Simulation summary

Task: estimate the rVV10 result for neodymium tetraboride (NdB4) (P4/mbm).
Answer: lattice constant a 7.255 Å and lattice constant c 4.138 Å
Experimentally, NdB4 (P4/mbm) has a = 7.22, c = 4.102 Å.

Q: What does PET-OMat, Reuss's bound at 300 K, on a structure that the potential relaxed and DFT didn't give for RuB2-type osmium diboride?
A: The bulk modulus is 276 GPa.
In experiments on it, the bulk modulus is 343 GPa (equation of state).